First-principles data

* bixbyite In2O3 (space group Ia-3): DFT-PBEsol unit-cell edge length a 10.17 Å, theoretical density 7.008 g/cm3, mean distance to the closest neighbouring atom 2.145 Å, minimum In–neighbor distance d<sub>min</sub> 2.140 Å; vs experimental value: a = 10.117 Å (bixbyite), density = 7.12 g/cm³ (bixbyite, theoretical density from X-ray cell)
* TiGe<sub>2</sub>O<sub>6</sub> (space group C2), on the lattice of TiSi2O6: DFT-PBEsol (remark: doubtful) hole effective mass m<sub>h</sub>* harmonically averaged over directions 3.736 m_0
* GaBNSb (space group P-6m2), on the lattice of AlBNSb: PBE+D3(BJ) c<sub>44</sub> 11.58 GPa
* BiTb<sub>2</sub>O<sub>2</sub> (space group I4/mmm), +3% biaxial strain in the (100) plane, other dimensions held: DFT-PBE net spin moment 2.37 μB/atom
* HfTi2Nb2N5 (space group R3m): LAK (remark: doubtful: it includes the strain energy of another functional's geometry) heat of formation -1.51 eV per atom
* Ni<sub>4</sub>GeSi<sub>3</sub> (space group R3), +3% biaxial strain in the (0001) plane, other dimensions held: DFT-PBE (remark: doubtful) electronic density of states near the Fermi level (within about 0.2 eV) 0.376 states/eV per atom
* tin selenide (SnSe), atomically thin sheet, +1.5% biaxial strain in its plane: WC conduction band minimum below the vacuum level 3.69 eV
* SnZrCa<sub>2</sub>O<sub>6</sub> (space group R3m): DFT-PBEsol calculated smallest direct gap 3.549 eV
* Hf<sub>2</sub>ZrBa<sub>3</sub>O<sub>9</sub> (space group P4/mmm): DFT-HSE06 calculated smallest direct gap 5.116 eV
* MgSiO3 (space group C2/m), +0.75% uniaxial strain along [010]: DFT-PBEsol calculated energy band gap 4.26 eV; vs experimental value: unstrained MgSiO3 (enstatite, Pbca): band gap = 8.8 eV (300 K, normal-incidence specular reflectance)
* TaLi<sub>2</sub>AsO<sub>6</sub> (space group R3): DFT-PBE heat of formation -2.07 eV per atom
* ε-niobium nitride, started as P63/mmc (form 1): DFT-PBE atomic volume 10.8 A^3/atom; vs experimental value: NbN (Fm-3m): volume = 10.50 Å³/atom (diffraction)
* Li<sub>4</sub>AsH (space group I4<sub>1</sub>/a), -1.5% uniaxial strain along [001]: PET-MAD-S 1.6+D3(BJ) (machine-learned potential) atomic volume 14.6 A^3/atom
* Zr<sub>3</sub>NbO<sub>8</sub> (space group R-3m), at 2.5 GPa: DFT-PBE atomic volume 10.9 A^3/atom
* Mg<sub>4</sub>MnS<sub>5</sub> (space group P3m1): SevenNet-l3i5 (machine-learned potential) bulk elastic modulus 57 GPa
* K4MoCO6 (space group C2): B3LYP calculated energy band gap 2.10 eV
* B1 lanthanum arsenide: DFT-PBEsol bulk elastic modulus 72 GPa; vs experimental value: bulk modulus = 92 GPa
* HfSnS<sub>3</sub> (space group Pnma), -1% uniaxial strain along [010]: DFT-PBEsol largest Hf–ligand distance in the first coordination shell 2.557 Å, ⟨ε<sub>⊥</sub>⟩ 0.261 %
* Hg<sub>2</sub>Sn<sub>2</sub>Se<sub>3</sub>Te (space group Pmmm): PET-OMat-S (machine-learned potential) lowest zone-center optical phonon frequency (negative if imaginary) -46.07 cm⁻¹
* Mg5Co9P7 (space group P-6), -2% uniaxial strain along [0001]: PET-OMat-S (machine-learned potential) strain energy per atom 2.128 meV/atom, axial stress under uniaxial loading (tensile positive) -2.600 GPa
* AlScLa<sub>2</sub>O<sub>6</sub> (space group R-3), +0.8% biaxial strain in the (0001) plane: SevenNet-l3i5+D3(BJ) (machine-learned potential) atomic volume 12.2 A^3/atom
* silver sulfide (Ag<sub>2</sub>S) (space group Cmcm), -1.5% biaxial strain in the (001) plane, other dimensions held: DFT-PBEsol calculated energy band gap 0.93 eV; vs experimental value: unstrained Ag2S (P21/c): band gap = 0.92 eV (powder, diffuse reflectance spectroscopy)
* V<sub>2</sub>Ta<sub>3</sub>N<sub>5</sub> (space group Amm2): DFT-r2SCAN theoretical density 11.94 g/cm3, mean distance to the closest neighbouring atom 2.153 Å, unit-cell edge length a 2.800 Å, cell length b 2.877 Å, cell parameter along the c axis 24.68 Å, average V-site bond length (6 nearest neighbors) 2.145 Å
* GST124 (GeSb<sub>2</sub>Te<sub>4</sub>), atomically thin sheet, +3% biaxial strain in its plane: DFT-PBE (remark: doubtful) conduction band minimum below the vacuum level 4.69 eV